First-principles data

tetragonal MnAu4Mg3 intermetallic (I4/mmm, tetragonal), biaxially strained by +0.75% in the (001) plane
functional: DFT (r2SCAN)
total magnetic moment per atom: 0.5 μB per atom

Sc2AuIn8 (P4/mmm)
functional: MACE-MPA-0 (machine-learned potential)
lowest q = 0 optical phonon frequency ν_opt (minus sign if imaginary): 25.22 cm-1

tetragonal barium bismuth hydride (Ba2BiH) (P4/nmm, tetragonal)
functional: DFT (r2SCAN)
electron effective mass m*: 0.38 mₑ

triclinic C20H16 (P-1, triclinic), under 1.5 GPa pressure
functional: HLE16
computed E_g: 3.1 eV

InAlP2 (P3m1), on the lattice of InAlAs2
functional: AK13
hole effective mass (harmonic mean over directions): 0.408 mₑ

orthorhombic MgCd3S2Te2 (Pmm2, orthorhombic)
functional: DFT (r2SCAN)
hole effective mass (harmonic mean over directions): 0.343 mₑ

tetragonal VAg2Cl5Br (I4mm, tetragonal)
functional: PET-OMat-S (machine-learned potential)
atomic volume: 33 Å³/atom

orthorhombic TaRhCoPt intermetallic (Pmmm, orthorhombic), +1% uniaxial deformation along [001]
functional: r2SCAN-L
total magnetic moment per atom: 0.2 μB per atom

TlMgSbBr6 (P-31c)
functional: WC
remark: doubtful: it includes the strain energy of another functional's geometry
ΔH_f: -1.1 eV per atom

tetragonal magnesium zirconium fluoride (MgZrF6) (P4/mmm, tetragonal)
functional: DFT (r2SCAN)
ΔH_f: -3.7 eV per atom

hexagonal MoNi7 intermetallic (P-6m2, hexagonal)
functional: EAM (force field)
elastic stiffness constant C44: 42.07 GPa
Poisson's ratio ν_H in the Hill approximation: 0.368
longitudinal sound speed in the polycrystalline material: 4.791 km/s
polycrystalline shear wave velocity: 2.188 km/s
elastic-constant Debye temperature T_D: 325.2 K

trigonal RuCoCu2Al6 intermetallic (P3m1, trigonal)
functional: hybrid DFT (HSE06)
DOS within ~0.2 eV of E_F: 0.266 states/eV per atom
G_Hill: 80.21 GPa
Hill Young's modulus E_H: 200.1 GPa
elastic stiffness constant C11: 232.0 GPa
elastic stiffness constant C12: 86.85 GPa
elastic stiffness constant C13: 66.90 GPa

CdZn7O8 (P3m1), -2% biaxial strain in the (11-20) plane
functional: hybrid DFT (HSE06)
a-axis length: 3.261 Å
c-axis lattice parameter: 20.97 Å
density: 5.877 g/cc
average nearest-neighbor distance: 1.981 Å
shortest center-to-vertex distance in the Zn coordination polyhedron: 1.959 Å
distance from Zn to its farthest first-shell neighbor: 1.991 Å

tetragonal SrAuBi intermetallic (I4_1md, tetragonal)
functional: DFT-PBEsol
DOS within ~0.2 eV of E_F: 0.427 states/eV per atom
energy relative to the P-6m2 phase: 36.39 meV per atom

rhombohedral Ti5C3P2 (R-3m, rhombohedral)
functional: DFT (r2SCAN)
ΔH_f: -1.1 eV per atom

rhombohedral C12H12CrO6 (R3, rhombohedral)
functional: r2SCAN+D3(BJ)
remark: doubtful: two programs disagree under rVV10
c-axis lattice parameter: 6.792 Å
expt.: a = 12.698, c = 6.858 Å (293 K, diffraction)

triclinic Cd6SnZn3S2Te8 (P1, triclinic)
functional: hybrid DFT (HSE06)
computed minimum direct band gap: 1.640 eV

tetragonal Cu2PtNiAl4 intermetallic (P4/mmm, tetragonal)
functional: DFT-PBEsol
atomic volume: 13 Å³/atom

trigonal FeBaSO6 (P312, trigonal)
functional: DFT-PBEsol
remark: without LO-TO splitting
highest-frequency Γ mode without LO–TO splitting: 765 cm-1

TaMoSi2C4 (P3m1)
functional: hybrid DFT (HSE06)
DOS within ~0.2 eV of E_F: 0.287 states/eV per atom

zinc blende TiC
functional: RPA@r2SCAN
total energy with respect to the NaCl-type structure: 724.0 meV per atom

monoclinic Co6NiPd intermetallic (Pm, monoclinic), Pm chemical order, 67% hetero-pairs
functional: DFT (r2SCAN)
density: 9.552 g/cc
average nearest-neighbor distance: 2.450 Å
a-axis length: 5.038 Å
unit cell dimension b: 8.194 Å
c-axis lattice parameter: 6.676 Å
lattice angle β of the conventional cell: 101.0 °

rhombohedral AlSrB2O6 (R-3, rhombohedral), under 2 GPa pressure
functional: MN12-L
DOS within ~0.2 eV of E_F: 0.761 states/eV per atom

RbNbCl6 (C2/m)
functional: hybrid DFT (HSE06)
computed minimum direct band gap: 3.453 eV
hole effective mass (harmonic mean over directions): 2.027 mₑ

rhombohedral strontium titanium oxide (SrTiO3) (R3m, rhombohedral)
functional: rigid-ion Morse (force field)
remark: doubtful
atomic volume: 12 Å³/atom
expt.: SrTiO3 (Pm-3m): volume = 11.91 Å³/atom (diffraction)

orthorhombic YGeNO2 (I2_12_12_1, orthorhombic)
functional: DFT-PBEsol
atomic volume: 11 Å³/atom

tetragonal CoGaAl intermetallic (P4_2/mmc, tetragonal), +2% uniaxial deformation along [001]
functional: hybrid DFT (HSE06)
computed E_g: 0.0 eV

L12 TaRh3 (Pm-3m)
functional: sX-LDA
computed E_g: 0.0 eV

rhombohedral Fe2Mn2Pd3 intermetallic (R3m, rhombohedral)
functional: DFT-PBEsol
remark: not the ground state
total magnetic moment per atom: 1.9 μB per atom

monoclinic SnGeBi4Te8 (Cm, monoclinic), -1.5% uniaxial deformation along [010]
functional: r2SCAN+D3(BJ)
strain energy E_s: 1.242 meV per atom
tension-positive uniaxial stress: -0.777 GPa

Pt5NiAs (P4/mmm)
functional: MACE-MPA-0 (machine-learned potential)
ΔH_f: -0.1 eV per atom

tetragonal CoPd4Ni2Cu intermetallic (P4mm, tetragonal), biaxially strained by +2% in the (001) plane
functional: DFT-PBEsol
DOS within ~0.2 eV of E_F: 1.245 states/eV per atom
spin polarization near the Fermi level: -68.87 %
maximum site-projected spin moment: 2.025 Bohr magnetons
strain energy E_s: 5.359 meV per atom
mean in-plane stress σ_∥ (positive = tensile): 3.082 GPa